Benchmark for α-TeO2

### C33
| source | value | notes |
|---|---|---|
| measured | 108.5 GPa | - |
| DFT-PBEsol | 123.2 GPa | calculated |
| PET-OMAD-S (machine-learned potential) | 153.7 GPa | calculated |
| DFT-PBE | 119.5 GPa | calculated |

### Volume
| source | value | notes |
|---|---|---|
| measured | 14.70 Å³/atom | diffraction |
| measured | 14.66 Å³/atom | diffraction |
| r²SCAN+D4 | 14.72 Å³/atom | calculated |
| PBE+D3 | 15.14 Å³/atom | calculated |
| MACE-MPA-0 (machine-learned potential) | 16.11 Å³/atom | calculated |
| PET-OMAD-S (machine-learned potential) | 14.5 Å³/atom | calculated |
| PBE+D3(BJ) | 14.81 Å³/atom | calculated |
| PET-MAD-S 1.6 (machine-learned potential) | 14.99 Å³/atom | calculated |
| DFT-PBEsol | 14.42 Å³/atom | calculated |
| PET-OMat-S (machine-learned potential) | 15.75 Å³/atom | calculated |
| DFT-PBE | 15.51 Å³/atom | calculated |
| r²SCAN+rVV10 | 14.58 Å³/atom | calculated |
| CHGNet 0.3.0 (machine-learned potential) | 16.01 Å³/atom | calculated |
| SevenNet-l3i5 (machine-learned potential) | 15.73 Å³/atom | calculated |
| revTPSS | 14.7 Å³/atom | calculated |
| SevenNet-0 (machine-learned potential) | 15.8 Å³/atom | calculated |

### Young's modulus
| source | value | notes |
|---|---|---|
| measured | 45 GPa | - |
| DFT-PBE | 71.36 GPa | calculated |
| PET-OMAD-S (machine-learned potential) | 79.43 GPa | calculated |
| DFT-PBEsol | 75.06 GPa | calculated |

### C44
| source | value | notes |
|---|---|---|
| measured | 27 GPa | paratellurite, single crystal, 293 K |
| measured | 26.9 GPa | single crystal, resonant ultrasound down to 10 K |
| measured | 26.5 GPa | paratellurite, single crystal, constant electric field |
| measured | 26.6 GPa | 303 K, resonant ultrasound spectroscopy |
| PET-OMAD-S (machine-learned potential) | 32.41 GPa | calculated |
| DFT-PBEsol | 31.35 GPa | calculated |
| DFT-PBE | 31.96 GPa | calculated |

### Formation energy
| source | value | notes |
|---|---|---|
| measured | -322.6 kJ/mol, or -1.115 eV/atom | formation enthalpy, 298 K |
| r²SCAN+rVV10 | -1.139 eV/atom | calculated |
| SevenNet-0 (machine-learned potential) | -1.067 eV/atom | calculated |
| MACE-MPA-0 (machine-learned potential) | -1.212 eV/atom | calculated |
| r²SCAN+D4 | -1.104 eV/atom | calculated |
| DFT-PBE | -0.771 eV/atom | calculated |
| SevenNet-l3i5 (machine-learned potential) | -1.022 eV/atom | calculated |
| DFT-PBEsol | -1.119 eV/atom | calculated |

### Lattice constant a
| source | value | notes |
|---|---|---|
| measured | 4.79 Å | α (paratellurite), single crystal |
| measured | 4.81 Å | paratellurite, tetragonal |
| measured | 4.8 Å | tetragonal |
| measured | 4.811 Å | powder X-ray diffraction |
| DFT-PBE | 4.976 Å | calculated |
| DFT-PBEsol | 4.821 Å | calculated |